We ran r2SCAN on CsNiO2 (I-42d) and found that its maximum local magnetic moment is 1.62 μB, its saturation magnetisation μ_0M_s is 0.00 T and its ferromagnetic stabilization energy relative to the lowest competing magnetic order is -309 meV per magnetic atom.
When LiSrAs (Pnma) is calculated with HSE06, the calculated direct gap Eg^dir is 1.69 eV.
When monoclinic AlBrF4 (#14) is calculated with HSE06, the calculated electronic band gap is 4.03 eV.
When Be4NiO3 (P-4m2) is calculated with r2SCAN, the volume per atom is 7.4 Å³/atom.
When rhombohedral In2WO3 (#148) is calculated with r2SCAN, the enthalpy of formation is -1.46 eV atom⁻¹.
When BaMn3S4 (P3121) is calculated with r2SCAN (remark: the magnetic order is undecided), the net spin moment is 0.21 μ_B/atom.
When TiNbSn2 (C2) is calculated with r2SCAN, the net spin moment is 0.00 μ_B/atom.
When Mg4HfN4 (Pnnm) is calculated with r2SCAN, the net spin moment is 0.00 μ_B/atom.
When orthorhombic Li4W2Mn3H18 (1 0 0) (#44) (NSP calculation) is calculated with r2SCAN, the surface energy per unit area is 0.65 J/m2.
When the (130) surface of Ti3Nb2Fe3Ru2Sb5 (Imm2) is calculated with PBEsol, the surface energy per unit area is 1.91 J/m2.
We ran r2SCAN+U+rVV10 on monoclinic Fe2O3 (#12) and found that its enthalpy of formation is -1.54 eV atom⁻¹. In the lab, Fe2O3 (trigonal, R-3c) shows a formation enthalpy of -824 kJ/mol.
When orthorhombic Zn3(AsO4)2 (#64) is calculated with r2SCAN+rVV10, the enthalpy of formation is -1.57 eV atom⁻¹.
When tetragonal Fe5B2P (0 0 1) (#140) is calculated with r2SCAN, the surface energy per unit area is 1.78 J/m2.
When orthorhombic NiS2 (#58) (double counting: following, bands: r2scan, kelvin: 600) is calculated with r2SCAN+DMFT at 600 K, paramagnetic, the DMFT spectral gap in the paramagnetic state is 0.0 eV, the maximum persistent local moment μ_loc (one Cartesian component, paramagnetic DMFT) is 0.44 μB and the largest equal-time local moment ⟨m_z²⟩^(1/2) from dynamical mean-field theory (DMFT) is 1.10 μB. Experiment gives NiS2 (cubic pyrite, Pa-3) a band gap of 0.3 eV (300 K, optical studies).
When orthorhombic Cs2RuO4 (#62) is calculated with r2SCAN, the density is 4.51 g/cm3, the formation energy with respect to competing phases is -60 meV atom⁻¹ and the cohesive energy per atom is 4.22 eV atom⁻¹.
We ran r2SCAN+U on tetragonal Ba2VO4 (#139) and found that its enthalpy of formation is -2.94 eV atom⁻¹.